Calculated properties

2H-lanthanum dibromide [P6_3/mmc, hexagonal], 2D sheet, 1-layer-thick film
functional: PBE+D3(BJ)
cleavage energy Ecl: 0.25 J/m2

CdMnCl4 [C2/m, monoclinic], 2D sheet, 1-layer-thick film
functional: rev-vdW-DF2
highest spin magnetic moment among all atomic sites: 4.437 Bohr magnetons

Pt5NiGe3Si [Amm2, orthorhombic], Sb dopant on a Ge site (7-fold site), on 1 of 9 sublattice sites
functional: r²SCAN
mean density of states in a window of roughly ±0.4 eV centred on EF: 0.375 states/eV per atom

CuPt-ordered Ga0.5Al0.5As (11-20) surface, d_slab = 16.0 Å
functional: HSE06@PBE
ionisation energy: 5.48 eV

AlB2P3 (11-20) surface [P3m1, trigonal], d_slab = 8.5 Å
functional: MS2
electron affinity: 4.65 eV

Hf2TiN3 [Immm, orthorhombic]
functional: PBEsol
mean density of states in a window of roughly ±0.4 eV centred on EF: 0.365 states/eV per atom
directionally averaged bare plasma frequency: 7.455 eV
direction-averaged resistivity scaling figure of merit (ρ0λ): 7.356 10⁻¹⁶ Ω m²
enthalpy of mixing ΔH_mix from the Fm-3m end members HfN and TiN: 17.39 meV/atom

GeSi3 [P3m1], (11-20) surface, 9.6 Å film, hydrogen-capped
functional: LDA
ionisation energy: 4.77 eV

rhombohedral molybdenum disulfide, 2D sheet, number of layers: 4
functional: HSE06@PBE
remark: doubtful
ionisation energy: 5.46 eV
experiment: MoS2 (2H monolayer, P63/mmc): ionisation energy = 6.02 eV (monolayer, UPS)